First-principles data

At the r²SCAN level, ZrSiO4 (space group Ima2) (at 3 GPa) shows a unit-cell parameter a of 5.578 Å, a b of 10.38 Å, a c-axis lattice parameter of 7.773 Å, a mass per unit volume of 2.706 g cm⁻³, an avg. NN distance r_NN of 1.719 Å and a mean Zr-site bond distance (CN = 4) of 1.939 Å. Experiment gives ZrSiO4 (phase not stated) at ambient pressure a density of 4.6 g/cm³ (tetragonal). At the PBE level, Ge4SnC3 (space group P3m1, trigonal) ((0001) plane strained biaxially by +0.5%) shows a unit-cell parameter a of 3.531 Å, a c-axis lattice parameter of 12.10 Å, a mass per unit volume of 5.659 g cm⁻³, an avg. NN distance r_NN of 2.000 Å, a distance from tin to the closest atom in its first coordination shell of 2.190 Å and a longest Sn bond length in the first coordination shell of 2.190 Å. At the PBE level, CdAs (space group Pbca, orthorhombic) shows a unit-cell parameter a of 6.106 Å, a b of 7.937 Å, a c-axis lattice parameter of 8.170 Å, a mass per unit volume of 6.285 g cm⁻³ and an avg. NN distance r_NN of 2.577 Å. In experiments on it, a = 5.993, b = 7.819, c = 8.011 Å (powder, X-ray diffraction, on the paper's own axes) and the density is 6.63 g/cm³ (orthorhombic). At the PBE level, a freestanding sheet of Hf2Sn2TeS3Se4 shows a unit-cell parameter a of 7.519 Å, a b of 13.64 Å, an avg. NN distance r_NN of 2.590 Å, a separation of the outermost nuclei along the surface normal of 3.369 Å, a distance from hafnium to the closest atom in its first coordination shell of 2.441 Å and a longest Hf bond length in the first coordination shell of 3.005 Å. According to r2SCAN+D3(BJ), As4S4TeSe (space group Imm2) has a unit-cell parameter a of 6.295 Å, a b of 6.362 Å, a c-axis lattice parameter of 14.11 Å, a mass per unit volume of 3.729 g cm⁻³, an avg. NN distance r_NN of 2.331 Å and a distance from arsenic to the closest atom in its first coordination shell of 2.260 Å. At the rev-vdW-DF2 level, WReS4 (space group P-6m2) shows a unit-cell parameter a of 3.182 Å, a c-axis lattice parameter of 12.21 Å, a mass per unit volume of 7.731 g cm⁻³ and an avg. NN distance r_NN of 2.411 Å. According to PBE, potassium nonachlorodimolybdate(III) (space group P63/mmc, hexagonal) has a unit-cell parameter a of 7.173 Å, a c-axis lattice parameter of 17.63 Å, a mass per unit volume of 2.656 g cm⁻³, an avg. NN distance r_NN of 2.634 Å, a distance from potassium to the closest atom in its first coordination shell of 3.326 Å and a longest K bond length in the first coordination shell of 4.059 Å. According to PBE, Fe2IrPd (space group P4/mmm) (+0.8% biaxial strain in the (001) plane) has a unit-cell parameter a of 2.774 Å, a c-axis lattice parameter of 7.106 Å, a mass per unit volume of 12.46 g cm⁻³, an avg. NN distance r_NN of 2.625 Å, a distance from palladium to the closest atom in its first coordination shell of 2.691 Å and a longest Pd bond length in the first coordination shell of 2.774 Å. According to PBE, MgAgAs-type hafnium nickel tin (uniaxial strain ε = -3% along [111]) has a unit-cell parameter a of 6.088 Å, a mass per unit volume of 10.49 g cm⁻³, an avg. NN distance r_NN of 2.581 Å, a distance from nickel to the closest atom in its first coordination shell of 2.577 Å, a longest Ni bond length in the first coordination shell of 2.656 Å and a mean strain normal to the load axis of 0.813 %. In the lab, unstrained HfNiSn (AgAsMg type, F-43m) shows a density of 10.5 g/cm³ (powder, X-ray density). In the lab, unstrained HfNiSn (F-43m) shows a = 6.084 Å (diffraction). According to PBE, NdFe2In9 (space group P6/mmm, hexagonal) has a unit-cell parameter a of 9.119 Å and a c-axis lattice parameter of 3.877 Å. According to PBE, HgBa2Ca2Cu3O8 (space group P4/mmm, tetragonal) ((001) plane strained biaxially by +1%) has a unit-cell parameter a of 3.941 Å, a c-axis lattice parameter of 16.20 Å, a mass per unit volume of 5.766 g cm⁻³, an avg. NN distance r_NN of 2.146 Å, a distance from mercury to the closest atom in its first coordination shell of 2.011 Å and a longest Hg bond length in the first coordination shell of 2.011 Å. When unstrained HgBa2Ca2Cu3O8 (P4/mmm) is measured, a = 3.85, c = 15.85 Å (oxygen content 8+δ). According to PBE, Ge5STe4 (space group I4/mmm) (at 4 GPa) has a unit-cell parameter a of 4.094 Å, a c-axis lattice parameter of 28.84 Å, a mass per unit volume of 6.223 g cm⁻³, an avg. NN distance r_NN of 2.807 Å, a distance from sulfur to the closest atom in its first coordination shell of 2.625 Å and a longest S bond length in the first coordination shell of 2.895 Å. According to PBEsol, manganese arsenide (space group P63/mmc, hexagonal) has a unit-cell parameter a of 3.573 Å, a c-axis lattice parameter of 5.349 Å, a mass per unit volume of 7.294 g cm⁻³ and an avg. NN distance r_NN of 2.458 Å. In experiments on MnAs (P63/mmc), a = 3.722, c = 5.702 Å (B8_1, phase stable up to 27 C) and the density is 6.17 g/cm³ (powder, 293 K). According to r²SCAN, YLuTa2O8 (space group P2, monoclinic) ((010) plane strained biaxially by +1.2%) has a unit-cell parameter a of 5.155 Å, a b of 5.379 Å, a c-axis lattice parameter of 5.345 Å, a mass per unit volume of 8.496 g cm⁻³, an avg. NN distance r_NN of 1.984 Å and a distance from tantalum to the closest atom in its first coordination shell of 1.876 Å. At the PBE level, zinc metatitanate (space group Pna21, orthorhombic) ((001) plane strained biaxially by +1.5%) (remark: doubtful) shows a unit-cell parameter a of 5.427 Å, a distance from zinc to the closest atom in its first coordination shell of 1.992 Å and a longest Zn bond length in the first coordination shell of 2.133 Å. At the PBEsol level, Zn2HfSnO6 (space group P21/c, monoclinic) ((010) plane strained biaxially by +1.5%) shows a unit-cell parameter a of 5.386 Å, a b of 5.289 Å, a c-axis lattice parameter of 9.575 Å, a mass per unit volume of 7.696 g cm⁻³, an avg. NN distance r_NN of 2.027 Å and a distance from tin to the closest atom in its first coordination shell of 2.040 Å.